| compound | space group | system | theory | remark | result | lab value |
|---|---|---|---|---|---|---|
| monoclinic S3 Sb4 Te3 (010) | Cm | 8.2 Å thin film | hybrid DFT (HSE06) | - | theoretical band gap 1.43 eV | - |
| VMoGe4 | P21/m | - | PET-OMat-S (machine-learned potential) | - | formation energy -0.13 eV per atom | - |
| orthorhombic LiSr₂Ge₃ (lithium strontium germanide) | Pnnm | neutral Ge vacancy (4-fold site), 48-atom cell, chemical potentials of the pure elements | MACE-MPA-0 (machine-learned potential) | - | formation energy 1.30 eV | - |
| orthorhombic TiVGe₄ (titanium vanadium germanide) | F222 | - | DFT (r2SCAN) | doubtful: it includes the strain energy of another functional's geometry | formation energy -0.24 eV per atom | - |
| greenockite (cadmium(II) sulfide) | - | - | DFT (PBE) | - | lattice constant a 4.189 Å; lattice constant c 6.817 Å | a = 4.16, c = 6.76 Å (wurtzite, 300 K) |
| hexagonal WMo₃N₄ (tungsten molybdenum nitride) | P6̄m2 | neutral N vacancy (next to 6 Mo), 32-atom cell, chemical potentials of the pure elements | DFT (LDA) | - | formation energy 2.18 eV | - |
| InAlPAs | R3m | (11-20) surface, 6.2 Å film | HSE06@PBE | - | theoretical smallest direct gap 1.142 eV | - |
| Ge4SSe3 | Pm | neutral Se-on-Ge antisite (site 3 of 4), 32-atom cell | HSE06@PBE | - | theoretical widest gap near the Fermi level 1.034 eV; theoretical gap between filled and empty levels 1.034 eV | GeS0.25Se0.75 (alloy, Pnma): band gap = 1.27 eV (nanostructure, diffuse reflectance) |
| HfZrN2 | P4/nmm | Cl substituting for N (next to 5 Hf and 1 Zr), 1 in 16 | DFT (PBE) | doubtful: it includes the strain energy of another functional's geometry | substitution energy 4.81 eV | - |
| monoclinic Ge1 S1 Se1 Sn1 | Pm | Ga on the Ge site (next to 3 S), 1 out of 8 | r2SCAN+rVV10 | - | substitution energy 0.17 eV | - |
| zinc-blende SiGe (110) | - | 9.8 Å film with H-terminated surfaces | PW91 | - | theoretical band gap 1.10 eV | Si0.5Ge0.5 (alloy, amorphous): optical gap = 1.43 eV (film, hydrogenated a-Si,Ge:H, about 50 at.% Ge, magnetron sputtered, Tauc plot) |
| monoclinic InGa₂As₃ (indium gallium arsenide) | Cm | neutral As vacancy (next to 1 Ga and 3 In), 24-atom supercell under +0.8% (101̄0) biaxial strain ({211} of the parent cubic lattice) | DFT (PBEsol) | doubtful | net spin moment of the cell 0.218 μB; largest spin moment on one atom 0.017 μB | - |